Computed values

perovskite gadolinium scandate, [100] axis strained uniaxially by +2%; DFT (PBEsol); atomic volume 12.4 Å³/atom [lab value: unstrained GdScO3 (Pnma): volume 12.47 Å³/atom (diffraction)]
Rb2Zn2OSeS (space group Cm); r2SCAN meta-GGA; atomic volume 23.1 Å³/atom
MgCdZn5Te7 (space group R3m); HSE06 hybrid DFT; atomic volume 30.5 Å³/atom
lutetium pyrosilicate (space group C2/m); PBEsol+D3(BJ); atomic volume 12.3 Å³/atom [lab value: volume 12.51 Å³/atom (293 K, diffraction)]
La3YO (space group Pm-3m), under 2 GPa pressure; AM05; atomic volume 25.7 Å³/atom
YAgS2 (space group P2/m); r2SCAN meta-GGA; atomic volume 23.4 Å³/atom
Sn2Si3C4Ge (space group R3m), under 1.5 GPa pressure; HSE06 hybrid DFT; atomic volume 14.2 Å³/atom
hafnon (hafnium orthosilicate); r²SCAN0; atomic volume 10.6 Å³/atom [lab value: volume 10.73 Å³/atom (diffraction)]
Sc2InN3 (space group I4/mmm), under biaxial strain of +2.25% in the (001) plane; PET-MAD-S 1.6 (machine-learned potential); atomic volume 12.1 Å³/atom
Hf2ZrS4Te2 (space group P3m1); r²SCAN+D3(BJ); atomic volume 25.1 Å³/atom
silicon diselenide (space group P3221); DFT (PBEsol); atomic volume 24.7 Å³/atom [lab value: SiSe2 (Ibam): volume 28.25 Å³/atom (diffraction)]
AgZnNO4 (space group I-4); DFT (PBEsol); atomic volume 12.2 Å³/atom